Task: estimate the r2SCAN result for LaMg3 [Fm-3m].
Answer: plasma frequency 4.1 eV, rms Fermi velocity 0.61 ×10⁶ m/s, sum of the spin-up and spin-down DOS at the Fermi energy 0.47 per eV per atom, total e–ph coupling constant 0.29, transport electron-phonon coupling constant 0.30 and phonon energy at which the cumulative transport electron-phonon coupling reaches half its total 10 meV

Q: What does r2SCAN give for Pt5PbSi [P4/mmm]?
A: The plasma frequency is 2.9 eV, the rms Fermi velocity is 0.57 ×10⁶ m/s, the sum of the spin-up and spin-down DOS at the Fermi energy is 0.16 per eV per atom, the total e–ph coupling constant is 0.17, the transport electron-phonon coupling constant is 0.16 and the phonon energy at which the cumulative transport electron-phonon coupling reaches half its total is 9.0 meV.

Task: estimate the r2SCAN result for beta-tungsten monoboride [Cmcm].
Answer: plasma frequency 7.4 eV, rms Fermi velocity 0.76 ×10⁶ m/s, sum of the spin-up and spin-down DOS at the Fermi energy 0.38 per eV per atom, total e–ph coupling constant 0.67, transport electron-phonon coupling constant 0.70 and phonon energy at which the cumulative transport electron-phonon coupling reaches half its total 19 meV

Task: estimate the r2SCAN result for CuAl2-type AgIn2.
Answer: plasma frequency 8.2 eV, rms Fermi velocity 1.25 ×10⁶ m/s, sum of the spin-up and spin-down DOS at the Fermi energy 0.37 per eV per atom, total e–ph coupling constant 0.80, transport electron-phonon coupling constant 0.74 and phonon energy at which the cumulative transport electron-phonon coupling reaches half its total 6.3 meV

Q: What does r2SCAN give for Mg5PdAg4 [P4/mmm]?
A: The plasma frequency is 8.0 eV, the rms Fermi velocity is 1.20 ×10⁶ m/s, the sum of the spin-up and spin-down DOS at the Fermi energy is 0.29 per eV per atom, the total e–ph coupling constant is 0.24, the transport electron-phonon coupling constant is 0.26 and the phonon energy at which the cumulative transport electron-phonon coupling reaches half its total is 9.9 meV.

Task: estimate the r2SCAN result for Sc5AsS5 [C2/m].
Answer: plasma frequency 3.7 eV, rms Fermi velocity 0.58 ×10⁶ m/s, Allen–Dynes logarithmically averaged phonon energy 25 meV, Allen–Dynes root-mean-square phonon frequency ω2 28 meV, EPC constant λ × second moment of the phonon energy ⟨ω²⟩ 200 meV² and phonon energy at which the cumulative electron-phonon coupling λ(ω) reaches half its total 25 meV

Task: estimate the r2SCAN result for Ca2Cu5Al5 [Pmmm].
Answer: plasma frequency 5.2 eV, rms Fermi velocity 0.67 ×10⁶ m/s, Allen–Dynes logarithmically averaged phonon energy 20 meV, Allen–Dynes root-mean-square phonon frequency ω2 24 meV, EPC constant λ × second moment of the phonon energy ⟨ω²⟩ 190 meV² and phonon energy at which the cumulative electron-phonon coupling λ(ω) reaches half its total 21 meV

Q: What does r2SCAN give for ScNiGa2 [Cmcm]?
A: The plasma frequency is 4.1 eV, the rms Fermi velocity is 0.51 ×10⁶ m/s, the sum of the spin-up and spin-down DOS at the Fermi energy is 0.38 per eV per atom, the total e–ph coupling constant is 0.28, the transport electron-phonon coupling constant is 0.30 and the phonon energy at which the cumulative transport electron-phonon coupling reaches half its total is 18 meV.

Task: estimate the r2SCAN result for Ti2CN [R-3m].
Answer: plasma frequency 6.3 eV, rms Fermi velocity 0.68 ×10⁶ m/s, Allen–Dynes logarithmically averaged phonon energy 43 meV, Allen–Dynes root-mean-square phonon frequency ω2 51 meV, EPC constant λ × second moment of the phonon energy ⟨ω²⟩ 1200 meV² and phonon energy at which the cumulative electron-phonon coupling λ(ω) reaches half its total 41 meV

Task: estimate the r2SCAN result for Mg4In2N [I4_1/amd].
Answer: plasma frequency 3.8 eV, rms Fermi velocity 0.84 ×10⁶ m/s, sum of the spin-up and spin-down DOS at the Fermi energy 0.14 per eV per atom, total e–ph coupling constant 0.16, transport electron-phonon coupling constant 0.15 and phonon energy at which the cumulative transport electron-phonon coupling reaches half its total 16 meV

Task: estimate the r2SCAN result for NdPdAs [P6_3/mmc].
Answer: plasma frequency 2.0 eV, rms Fermi velocity 0.33 ×10⁶ m/s, sum of the spin-up and spin-down DOS at the Fermi energy 0.30 per eV per atom, total e–ph coupling constant 0.30, transport electron-phonon coupling constant 0.34 and phonon energy at which the cumulative transport electron-phonon coupling reaches half its total 11 meV

Task: estimate the r2SCAN result for CrB-type scandium monosilicide.
Answer: plasma frequency 4.0 eV, rms Fermi velocity 0.48 ×10⁶ m/s, Allen–Dynes logarithmically averaged phonon energy 28 meV, Allen–Dynes root-mean-square phonon frequency ω2 32 meV, EPC constant λ × second moment of the phonon energy ⟨ω²⟩ 240 meV² and phonon energy at which the cumulative electron-phonon coupling λ(ω) reaches half its total 27 meV

Q: What does r2SCAN give for LaPdPb [P-62m]?
A: The plasma frequency is 2.2 eV, the rms Fermi velocity is 0.39 ×10⁶ m/s, the sum of the spin-up and spin-down DOS at the Fermi energy is 0.29 per eV per atom, the total e–ph coupling constant is 0.19, the transport electron-phonon coupling constant is 0.21 and the phonon energy at which the cumulative transport electron-phonon coupling reaches half its total is 9.0 meV.

Task: estimate the PBEsol result for DyRu4B4 [I4_1/acd].
Answer: ωp (E ∥ a) 2.4 eV and plasma energy along the c axis 2.0 eV

Task: estimate the r2SCAN result for TaGa2Al [I-4m2].
Answer: ωp (E ∥ a) 2.3 eV and plasma energy along the c axis 1.9 eV

Task: estimate the PBEsol with spin–orbit coupling result for Cu2GeTe3 [Imm2].
Answer: plasma frequency 1.5 eV, rms Fermi velocity 0.39 ×10⁶ m/s, sum of the spin-up and spin-down DOS at the Fermi energy 0.15 per eV per atom, total e–ph coupling constant 0.15, transport electron-phonon coupling constant 0.15 and phonon energy at which the cumulative transport electron-phonon coupling reaches half its total 7.2 meV

Task: estimate the r2SCAN result for SmPtP [P-6m2].
Answer: ωp (E ∥ a) 4.0 eV and plasma energy along the c axis 3.7 eV

Task: estimate the r2SCAN result for LaAlSi2 [P-3m1].
Answer: ωp (E ∥ a) 4.5 eV and plasma energy along the c axis 1.5 eV

Task: estimate the PBEsol result for Co3NiPt4 [I4/mmm].
Answer: majority-spin plasma energy 5.0 eV, density of states at the Fermi energy in the majority spin channel 0.21 per eV per atom, λep for majority-spin carriers 0.12, λtr (majority spin) 0.12, minority-spin plasma energy 3.5 eV and N(EF) for minority spin 0.86 per eV per atom

Task: estimate the r2SCAN result for Ho2NiSn6 [Cmmm].
Answer: plasma frequency 4.6 eV, rms Fermi velocity 0.79 ×10⁶ m/s, sum of the spin-up and spin-down DOS at the Fermi energy 0.31 per eV per atom, total e–ph coupling constant 0.31, transport electron-phonon coupling constant 0.32 and phonon energy at which the cumulative transport electron-phonon coupling reaches half its total 13 meV

Q: What does r2SCAN give for Cu2HfIn [Fm-3m]?
A: The plasma frequency is 5.6 eV, the rms Fermi velocity is 0.80 ×10⁶ m/s, the Allen–Dynes logarithmically averaged phonon energy is 12 meV, the Allen–Dynes root-mean-square phonon frequency ω2 is 14 meV, the EPC constant λ × second moment of the phonon energy ⟨ω²⟩ is 56 meV² and the phonon energy at which the cumulative electron-phonon coupling λ(ω) reaches half its total is 11 meV.

Task: estimate the PBEsol result for Ca2MnAlO5 [Ima2].
Answer: majority-spin plasma energy 1.8 eV, density of states at the Fermi energy in the majority spin channel 0.082 per eV per atom, λep for majority-spin carriers 1.31 and λtr (majority spin) 1.07

Q: What does r2SCAN give for Pt2CuIn [P4/mmm]?
A: The plasma frequency is 5.2 eV, the rms Fermi velocity is 0.79 ×10⁶ m/s, the Allen–Dynes logarithmically averaged phonon energy is 11 meV, the Allen–Dynes root-mean-square phonon frequency ω2 is 13 meV, the EPC constant λ × second moment of the phonon energy ⟨ω²⟩ is 27 meV² and the phonon energy at which the cumulative electron-phonon coupling λ(ω) reaches half its total is 11 meV.

Q: What does r2SCAN give for Mg6Cu16Si7 [Fm-3m]?
A: The plasma frequency is 4.5 eV, the rms Fermi velocity is 0.75 ×10⁶ m/s, the sum of the spin-up and spin-down DOS at the Fermi energy is 0.18 per eV per atom, the total e–ph coupling constant is 0.22, the transport electron-phonon coupling constant is 0.22 and the phonon energy at which the cumulative transport electron-phonon coupling reaches half its total is 19 meV.

Q: What does PBEsol with spin–orbit coupling give for SrGaSn [P63/mmc]?
A: The plasma frequency is 2.0 eV, the rms Fermi velocity is 0.49 ×10⁶ m/s, the Allen–Dynes logarithmically averaged phonon energy is 10 meV, the Allen–Dynes root-mean-square phonon frequency ω2 is 13 meV, the EPC constant λ × second moment of the phonon energy ⟨ω²⟩ is 32 meV² and the phonon energy at which the cumulative electron-phonon coupling λ(ω) reaches half its total is 11 meV.

Task: estimate the r2SCAN result for ZrNbB4 [P6/mmm].
Answer: ωp (E ∥ a) 7.2 eV and plasma energy along the c axis 6.6 eV

Q: What does r2SCAN give for Mg3PtAu2 [P4/mmm]?
A: The plasma frequency is 7.7 eV, the rms Fermi velocity is 1.16 ×10⁶ m/s, the Allen–Dynes logarithmically averaged phonon energy is 8.2 meV, the Allen–Dynes root-mean-square phonon frequency ω2 is 14 meV, the EPC constant λ × second moment of the phonon energy ⟨ω²⟩ is 67 meV² and the phonon energy at which the cumulative electron-phonon coupling λ(ω) reaches half its total is 7.5 meV.

Q: What does r2SCAN give for BaSrPd2In4 [Amm2]?
A: The plasma frequency is 3.9 eV, the rms Fermi velocity is 0.63 ×10⁶ m/s, the sum of the spin-up and spin-down DOS at the Fermi energy is 0.38 per eV per atom, the total e–ph coupling constant is 0.34, the transport electron-phonon coupling constant is 0.34 and the phonon energy at which the cumulative transport electron-phonon coupling reaches half its total is 9.3 meV.

Q: What does r2SCAN give for CsCl-type nickel monosilicide?
A: The plasma frequency is 5.9 eV, the rms Fermi velocity is 0.83 ×10⁶ m/s, the sum of the spin-up and spin-down DOS at the Fermi energy is 0.21 per eV per atom, the total e–ph coupling constant is 0.48, the transport electron-phonon coupling constant is 0.61 and the phonon energy at which the cumulative transport electron-phonon coupling reaches half its total is 12 meV.
As measured, NiSi (Pnma) has a plasma energy of 3.8 eV (Drude fit to optical constants).

Q: What does r2SCAN give for La3Al [Pm-3m]?
A: The plasma frequency is 4.2 eV, the rms Fermi velocity is 0.35 ×10⁶ m/s, the sum of the spin-up and spin-down DOS at the Fermi energy is 1.69 per eV per atom, the total e–ph coupling constant is 2.90, the transport electron-phonon coupling constant is 2.67 and the phonon energy at which the cumulative transport electron-phonon coupling reaches half its total is 6.2 meV.
Experimentally, it has an electron–phonon coupling constant of 0.88 (single crystal, by McMillan's formula, McMillan equation).

Q: What does PBEsol give for MnCu4Sn [F-43m]?
A: The ħω_p for each spin channel is 2.4 eV, the density of states at the Fermi level per spin is 0.10 per eV per atom, the spin-resolved e–ph coupling parameter, either spin is 0.17 and the transport e-ph coupling strength for each spin direction is 0.18.

Task: estimate the PBEsol with spin–orbit coupling result for SrAu2Al2 [P4/nmm].
Answer: plasma frequency 4.5 eV, rms Fermi velocity 0.59 ×10⁶ m/s, sum of the spin-up and spin-down DOS at the Fermi energy 0.46 per eV per atom, total e–ph coupling constant 0.51, transport electron-phonon coupling constant 0.53 and phonon energy at which the cumulative transport electron-phonon coupling reaches half its total 7.6 meV